- Na7LiO4 in P-43m: DFT-PBE E_f -1.3 eV/atom
- chalcopyrite magnesium germanium phosphide, (110) surface plane, 4.1 Å film: HSE06@PBE calculated band gap 2.1 eV; vs observed: bulk MgGeP2 (sphalerite, F-43m): band gap 2.0 eV
- Zn2PI in P3m1, (11-20) surface, 8.1 Å film: DFT-PBEsol valence band maximum below the vacuum level 5.4 eV
- WMo3Se2Te6 in P3m1, Sc-on-W substitution, 1 in 4: r2SCAN+rVV10 (remark: doubtful) total magnetic moment per cell 0.347 μB, max. atomic spin moment m_s 0.075 μB
- Ga2Al2SiO8 in C2/m: MACE-MPA-0 (machine-learned potential) E_f -2.6 eV/atom
- zincblende zinc sulfide in F-43m, (110) surface plane, 13.3 Å film: PET-OMAD-S (machine-learned potential) surface energy 0.5 J m⁻²
- VCrO2Cl2 in Pmm2, free-standing 2D crystal, 3 layers: LDA+U (remark: doubtful) electron affinity 5.5 eV
- InAlAs2 in P3m1, (11-20) surface, 6.2 Å film: MS2 (remark: doubtful: it includes the strain energy of another functional's geometry) surface energy 0.6 J m⁻²
- cadmium germanium nitride in P3m1: DFT-PBEsol a 3.275 Å, c-axis lattice parameter 5.775 Å, mass per unit volume 6.594 g/cc, mean distance to the closest neighbouring atom 1.924 Å, min. internuclear distance 1.757 Å
- tetragonal palladium(II) fluoride: DFT-PBEsol E_f -1.0 eV/atom; vs observed: formation enthalpy -495 kJ/mol, or -1.71 eV per atom (at 298 K, by solution calorimetry)
- titanium orthosilicate in Cmmm: DFT-PBE a 6.296 Å, lattice parameter b 6.360 Å, c-axis lattice parameter 2.805 Å, mass per unit volume 4.138 g/cc, mean distance to the closest neighbouring atom 1.840 Å, min. internuclear distance 1.820 Å
- BiSbS3 in C2/m: r2SCAN+D3(BJ) E_f -0.4 eV/atom
- TlAlF4 in P4/mmm, O substituting for F (1-fold site), 12.5% O: DFT-r2SCAN total magnetic moment per cell 1 μB, max. atomic spin moment m_s 0.640 μB
- BaMn2Sb2 in I4/mmm, Mo-on-Mn substitution, 10% Mo: DFT-PBEsol (remark: not the ground state; doubtful: the cells may differ in a second way, such as a distortion that only some of them made, so their differences needn't come from the stated change) a 4.367 Å, c-axis lattice parameter 12.99 Å, average distance from the dopant site to its 4 nearest neighbors 2.722 Å, atomic volume change ΔΩ/Ω_0 0.261 %
- Al3NPAs in P3m1, (11-20) surface, 5.5 Å film: DFT (LDA) electron affinity 4.8 eV
- Hg2SSe in P3m1, neutral missing Se atom, under -3% of biaxial strain in the (0001) plane, 36-atom cell, from the pure elements: DFT-PBEsol (remark: doubtful) ΔE_f 1.6 eV
- GaS in R-3m, sheet, 3 layers: DFT (LDA) electron affinity 4.3 eV
- MgWO4 in I41/amd, (110) surface, 7.1 Å film: PBE0@PBE calculated band gap 6.3 eV; vs observed: bulk MgWO4 (P2/c): band gap 4.95 eV (77 K, excitation threshold of thermally stimulated luminescence)
- ZrNbMo2S8 in P3m1, Fe-on-Mo substitution (site 2 of 2), 1 in 6: PBE+D3(BJ) density of states N(E) averaged over approximately E_F ± 0.4 eV 0.388 states/eV per atom, near-E_F spin polarization 16.76 %, total magnetic moment per cell 1.701 μB, max. atomic spin moment m_s 1.251 μB
- Heusler LiAg2Sn in Fm-3m: DFT-r2SCAN a 6.623 Å; vs observed: a = 6.592 Å (293 K, diffraction)
- L11 NiCu in R-3m: DFT-PBE (remark: doubtful) density of states N(E) averaged over approximately E_F ± 0.2 eV 0.876 states/eV per atom, near-E_F spin polarization -23.53 %
- Al5P3As2 in R3m: MACE-MPA-0 (machine-learned potential) bulk modulus K 92 GPa
- Ni4AuCuSn2 in R-3m, Li-on-Ni substitution (next to 3 Au, 1 Cu, 6 Ni and 4 Sn), 1 in 16: DFT-PBEsol substitution energy E_sub -0.6 eV
- 1T-chromium ditelluride, free-standing 2D crystal, 1 layer: DFT-PBE magnetization M 0.8 μB/atom